{"formula": "Cs3RbK2Bi2", "sg": "P3m1", "xc": "PBEsol", "mean atomic volume [A^3/atom]": 50.4}
{"formula": "C22H25Br2NO2S2Sn", "sg": "P-1", "xc": "rVV10", "mean atomic volume [A^3/atom]": 11.3}
{"formula": "C8H8Br4", "sg": "P21/c", "case": "+0.75% biaxial strain in the (001) plane", "xc": "HSE06+D3", "mean atomic volume [A^3/atom]": 14.0, "expt.": "unstrained C8H8Br4 (P21/c): volume 13.40 Å³/atom (173 K, diffraction)"}
{"formula": "Zr2Hf3N4", "sg": "C2/m", "case": "+1.2% (001) biaxial strain", "xc": "PBEsol", "mean atomic volume [A^3/atom]": 13.0}
{"formula": "VTaTi2Ge2", "sg": "Immm", "xc": "HSEsol+SOC", "mean atomic volume [A^3/atom]": 15.4}
{"formula": "Cd4MgS3Te2", "sg": "R3m", "case": "-1.5% axial strain in the [0001] direction", "xc": "PBEsol", "mean atomic volume [A^3/atom]": 27.9}
{"formula": "TiTa2CoAl8", "sg": "Pmm2", "xc": "PET-OMat-S (machine-learned potential)", "mean atomic volume [A^3/atom]": 15.4}
{"formula": "MgCoMn2", "sg": "F-43m", "xc": "PBEsol", "remark": "not the ground state", "mean atomic volume [A^3/atom]": 13.0}
{"formula": "Cu3Sb4", "sg": "C2/m", "case": "at 7.5 gigapascals", "xc": "PBEsol", "mean atomic volume [A^3/atom]": 18.6}
{"formula": "Ir4WMo3Zr4Hf4", "sg": "P-43m", "xc": "HSE06", "mean atomic volume [A^3/atom]": 17.6}
{"formula": "Ru4CrV5", "sg": "P4/mmm", "xc": "optPBE-vdW", "mean atomic volume [A^3/atom]": 13.4}
{"formula": "C14H4S12", "sg": "P21", "case": "-2.4% axial strain in the [100] direction", "xc": "rVV10", "remark": "doubtful: the cell isn't fully relaxed", "mean atomic volume [A^3/atom]": 15.5, "expt.": "unstrained C14H4S12 (P21): volume 16.21 Å³/atom (210 K, diffraction)"}
{"formula": "Ga4Pb4GeS12", "sg": "P-421c", "xc": "r2SCAN+rVV10", "mean atomic volume [A^3/atom]": 23.4, "expt.": "volume 23.43 Å³/atom (293 K, diffraction)"}
{"formula": "Mo3SnSe2Te6", "sg": "P3m1", "xc": "rev-vdW-DF2", "mean atomic volume [A^3/atom]": 25.5}
{"formula": "W2V12SiGe", "sg": "Fm-3", "xc": "PET-OMat-S (machine-learned potential)", "mean atomic volume [A^3/atom]": 13.8}
{"formula": "CsAsCl6", "sg": "F-43m", "xc": "r2SCAN", "mean atomic volume [A^3/atom]": 34.1}